DFT results

Measurements on undoped ZnO (zinc blende, F-43m) find a band gap of 3.27 eV. At the DFT (PBEsol) level, H substituting for O in ZnO (F-43m) (6.25% H) shows a calculated widest band gap in the vicinity of the Fermi level of 1.254 eV and a calculated E_gap (HOMO-LUMO) of 0.000 eV.

At the HSE06 hybrid DFT level, the neutral Sn self-interstitial in monoclinic CsKZnSn (P21/m, monoclinic) (32-atom simulation cell) shows a calculated widest band gap in the vicinity of the Fermi level of 0.484 eV and a calculated E_gap (HOMO-LUMO) of 0.484 eV.

At the revM11 level, Sn substituting for Cr in KCrO2 (C2/m) (1 in 8) (remark: doubtful) shows a calculated widest band gap in the vicinity of the Fermi level of 6.020 eV.

At the HSE06 hybrid DFT level, Sn replacing Ge in monoclinic GeCu2O4 (C2/c, monoclinic) (1-in-4 replacement) shows a calculated widest band gap in the vicinity of the Fermi level of 3.142 eV, a calculated E_gap (HOMO-LUMO) of 3.142 eV, a total magnetization of the cell of 0.000 μB and a largest atomic spin magnetic moment of 0.766 μB.

According to RS-DDH, neutral antisite B on the N sublattice in monoclinic CaB2N4H16 (C2/m, monoclinic) (69-atom simulation cell) has a calculated widest band gap in the vicinity of the Fermi level of 7.876 eV and a calculated E_gap (HOMO-LUMO) of 7.876 eV.

According to DFT (PBEsol), H substituting for O (next to 2 La and 2 Sr) in SrLa2O4 (Cmcm) (1 in 16) has a calculated widest band gap in the vicinity of the Fermi level of 2.452 eV and a calculated E_gap (HOMO-LUMO) of 0.000 eV.

At the DFT (PBEsol) level, S replacing O in monoclinic FrNbOBr4 (C2, monoclinic) (1-in-5 replacement) shows a calculated widest band gap in the vicinity of the Fermi level of 1.529 eV and a calculated E_gap (HOMO-LUMO) of 1.529 eV.

As measured, undoped Sr3SiO (Pnma) has a band gap of 0.84 eV (powder, diffuse reflectance). According to HSE06 hybrid DFT, Sb replacing Si in orthorhombic Sr3SiO (Imma, orthorhombic) (1-in-8 replacement) has a calculated widest band gap in the vicinity of the Fermi level of 0.338 eV and a largest atomic spin magnetic moment of 0.023 μB.

When undoped LaTa3O9 (perovskite) is measured, the band gap is 3.87 eV. At the r²SCAN+rVV10 level, neutral antisite Ta on the La sublattice in orthorhombic LaTa3O9 (Pnma, orthorhombic) (52-atom simulation cell) (remark: doubtful: the moment doesn't fit the electron count, so bands are partly filled on this k-mesh) shows a calculated widest band gap in the vicinity of the Fermi level of 2.395 eV and a calculated E_gap (HOMO-LUMO) of 0.000 eV.

In experiments on MgWO4 (P2/c), the optical gap is 4.17 eV (at an unstated temperature, by ultraviolet–visible spectroscopy, on a sample made by solid-state reaction). According to DFT (PBEsol), Nb replacing W in wolframite-type MgWO4 (P2/c, monoclinic) (1-in-4 replacement) has a calculated widest band gap in the vicinity of the Fermi level of 3.315 eV and a calculated E_gap (HOMO-LUMO) of 0.000 eV.

At the HSE06 hybrid DFT level, Ag4Te11SI4 (P1) (close pair) shows a calculated widest band gap in the vicinity of the Fermi level of 1.913 eV and a calculated E_gap (HOMO-LUMO) of 1.913 eV.

According to GW (G₀W₀@r²SCAN), orthorhombic CdZn2SeTe2 (C222, orthorhombic) has a calculated widest band gap in the vicinity of the Fermi level of 0.701 eV and a calculated E_gap (HOMO-LUMO) of 0.701 eV.

In the lab, undoped ZnS (8H, P63mc) shows a band gap of 3.83 eV. At the HSE06 hybrid DFT level, F replacing S (site 3 of 4) in 8H-ZnS (4.17% F doping) shows a calculated widest band gap in the vicinity of the Fermi level of 2.271 eV and a calculated E_gap (HOMO-LUMO) of 0.000 eV.

According to HSE06 hybrid DFT, Sb replacing Ge (site 3 of 3) in triclinic Sn3Ge3Se2Te4 (P1, triclinic) (1-in-6 replacement) has a calculated widest band gap in the vicinity of the Fermi level of 0.535 eV and a calculated E_gap (HOMO-LUMO) of 0.000 eV.

As measured, undoped Sr3Ti2O7 (layered perovskite, I4/mmm) has a band gap of 3.2 eV. At the MS1 level, Hf substituting for Sr (9-fold site) in Ruddlesden–Popper Sr3Ti2O7 (I4/mmm) (16.7% Hf) (remark: doubtful: the moment doesn't fit the electron count, so bands are partly filled on this k-mesh) shows a calculated widest band gap in the vicinity of the Fermi level of 2.833 eV and a calculated E_gap (HOMO-LUMO) of 0.000 eV.

According to PBEsol0, rhombohedral KVS2O8 (R-3, rhombohedral) (remark: doubtful) has a calculated widest band gap in the vicinity of the Fermi level of 3.978 eV.

In experiments on GaSe (P63/mmc), the band gap is 2.0 eV. At the HSE06+D3(BJ) level, beta-GaSe shows a calculated widest band gap in the vicinity of the Fermi level of 1.880 eV and a calculated E_gap (HOMO-LUMO) of 1.880 eV.

In the lab, undoped InP (F-43m) shows a band gap of 1.35 eV (300 K). According to GW (G₀W₀@r²SCAN), Y replacing In in zinc-blende InP (F-43m, cubic) (1-in-16 replacement) has a calculated widest band gap in the vicinity of the Fermi level of 1.529 eV and a calculated E_gap (HOMO-LUMO) of 1.529 eV.

According to HSE06 hybrid DFT, a neutral Sc-on-Mn antisite in ScMnAlS4 (Imma) (28-atom cell) (remark: doubtful: the moment doesn't fit the electron count, so bands are partly filled on this k-mesh) has a calculated widest band gap in the vicinity of the Fermi level of 0.801 eV, a calculated E_gap (HOMO-LUMO) of 0.000 eV, a total magnetization of the cell of 4.75 μB and a largest atomic spin magnetic moment of 4.520 μB.

At the DFT (PBEsol) level, the neutral Ag self-interstitial in cubic Cs2ScAgF6 (Fm-3m, cubic) (40-atom simulation cell) shows a calculated widest band gap in the vicinity of the Fermi level of 2.715 eV and a calculated E_gap (HOMO-LUMO) of 0.000 eV.

At the HSE06 hybrid DFT level, Sb replacing Hg (site 2 of 2) in orthorhombic ordered Cd0.25Hg0.75Te (Pmn21, orthorhombic) (1-in-12 replacement) shows a calculated widest band gap in the vicinity of the Fermi level of 0.602 eV and a calculated E_gap (HOMO-LUMO) of 0.000 eV.

According to HSE06 hybrid DFT, a neutral I monovacancy (site 1 of 3) in orthorhombic TlIn4I5 (Immm, orthorhombic) (30-atom simulation cell) has a calculated widest band gap in the vicinity of the Fermi level of 1.370 eV, a calculated E_gap (HOMO-LUMO) of 0.295 eV, a total magnetization of the cell of 1 μB and a largest atomic spin magnetic moment of 0.073 μB.

At the N12 level, As replacing S (site 4 of 4) in triclinic W2SnS4Se2 (P1, triclinic) (1-in-16 replacement) shows a calculated widest band gap in the vicinity of the Fermi level of 0.227 eV and a calculated E_gap (HOMO-LUMO) of 0.000 eV.

According to PBE0+SOC, orthorhombic MgCd2Hg2Te5 (F222, orthorhombic) has a calculated widest band gap in the vicinity of the Fermi level of 1.295 eV and a calculated E_gap (HOMO-LUMO) of 1.295 eV.